Simulation summary

Task: estimate the PBE+D3(BJ) result for molybdenum rhenium sulfide (Mo3ReS8) [Imm2] (-1% equibiaxial strain in (001)).
Answer: volume 16.9 Å³/atom

Task: estimate the LDA result for Tl2TeI6 [Fm-3m].
Answer: volume 37.7 Å³/atom
In experiments on Tl2TeI6 (P21/c), the volume is 40.12 Å³/atom (diffraction).

Task: estimate the PBEsol result for Ga2Si2O7 [Fd-3m] (pressure: 6 GPa).
Answer: volume 8.5 Å³/atom

Task: estimate the LDA result for SnGeSe4 [P21/c] (+1.6% uniaxial strain along [010]).
Answer: volume 25.1 Å³/atom

Q: What does PBE give for Mg2HfSiO6 [R3] (+2.4% uniaxial deformation along [0001])?
A: The volume is 10.4 Å³/atom.

Task: estimate the PBEsol result for barium arsenide (Ba4As3) [I-43d] (-1.5% uniaxial deformation along [001]).
Answer: volume 33.7 Å³/atom

Q: What does PBE give for hafnium zirconium titanium silicide (HfZr4Ti3Si8) [Pm] (-1.5% equibiaxial strain in (001))?
A: The volume is 16.3 Å³/atom.

Q: What does PET-OMAD-S (machine-learned potential) give for CsSrBr3 [Pnma]?
A: The volume is 39.4 Å³/atom.

Task: estimate the PBEsol result for NiSn3P4 [I-42m].
Answer: volume 22.6 Å³/atom

Q: What does MEAM (force field) give for Fe9Co7 [Pm-3m] (-0.8% uniaxial strain along [110])?
A: The volume is 11.6 Å³/atom.

Q: What does PBE+D3(BJ) give for Sn5ZnO6 [Pmm2] (-1% uniaxial strain along [010])?
A: The volume is 17.3 Å³/atom.

Task: estimate the PBE+D3 result for rock-salt zinc(II) oxide [Fm-3m].
Answer: volume 10.0 Å³/atom
When ZnO (P63mc) is measured, the volume is 11.90 Å³/atom (298 K, diffraction).

Q: What does PBEsol give for rutile (titania)?
A: The volume is 10.3 Å³/atom.
When TiO2 (P42/mnm) is measured, the volume is 10.38 Å³/atom (diffraction).

Q: What does PET-OMAD-S (machine-learned potential) give for Ba2SbI [P4/mmm] (+1.6% biaxial strain in the (001) plane)?
A: The volume is 43.7 Å³/atom.

Q: What does rigid-ion Morse (force field) give for Li4TiO4 [Cmcm] (-0.5% uniaxial strain along [001])?
A: The volume is 10.1 Å³/atom.

Q: What does CHGNet 0.3.0 (machine-learned potential) give for L12 TaCo3 [Pm-3m] (+3% equibiaxial strain in (111))?
A: The volume is 12.4 Å³/atom.
Measurements on unstrained TaCo3 (Pm-3m) find a volume of 12.36 Å³/atom (diffraction).

Task: estimate the MACE-MPA-0 (machine-learned potential) result for Al4NAs3 [R3m].
Answer: volume 20.0 Å³/atom

Q: What does PBEsol give for europium silver copper antimonide (Eu2AgCuSb2) [P-6m2]?
A: The volume is 24.2 Å³/atom.

Q: What does PBEsol give for tantalum niobium arsenide (Ta2Nb3As5) [R-3m]?
A: The volume is 17.7 Å³/atom.

Q: What does PBE give for CuPt-ordered GaAlAs2 [R3m] (+3.6% uniaxial deformation along [0001])?
A: The volume is 24.2 Å³/atom.

Q: What does PBE give for lanthanum lutetium tantalum sulfide (LaLuTa2S8) [Cm]?
A: The volume is 24.0 Å³/atom.

Q: What does MACE-MPA-0 (machine-learned potential) give for the Ca-Zn compound CaZn2 [P6/mmm] (-1% equibiaxial strain in (0001))?
A: The volume is 21.9 Å³/atom.

Q: What does PBEsol give for In4PAs3 [Amm2]?
A: The volume is 27.5 Å³/atom.

Q: What does PBEsol give for silver tantalum niobium oxide (Ag2TaNbO6) [R3] (+4.5% equibiaxial strain in (0001))?
A: The volume is 12.5 Å³/atom.

Q: What does PBEsol give for yttrium scandium indium nitride (YSc2InN4) [P2/m] (-0.5% uniaxial deformation along [001])?
A: The volume is 12.4 Å³/atom.

Q: What does PET-MAD-S 1.6+D3(BJ) (machine-learned potential) give for MgZnH2F2 [Cmmm]?
A: The volume is 10.4 Å³/atom.

Q: What does MACE-MPA-0 (machine-learned potential) give for wurtzite aluminium phosphide [P63mc]?
A: The volume is 20.8 Å³/atom.

Task: estimate the PET-OMAD-S (machine-learned potential) result for SnSi11 [Cm] (-2.25% uniaxial strain along [001]).
Answer: volume 20.8 Å³/atom

Q: What does SCAN give for tungsten mononitride [P63mc]?
A: The volume is 11.5 Å³/atom.
Measurements on WN (P-6m2) find a volume of 10.23 Å³/atom (diffraction).

Task: estimate the PBEsol result for SnCdS2 [R-3m].
Answer: volume 21.8 Å³/atom

Task: estimate the LDA result for Ge2Al2Se5 [P-3m1].
Answer: volume 20.9 Å³/atom

Task: estimate the r²SCAN result for tantalum niobium nitride (Ta3NbN4) [C2/m].
Answer: volume 10.6 Å³/atom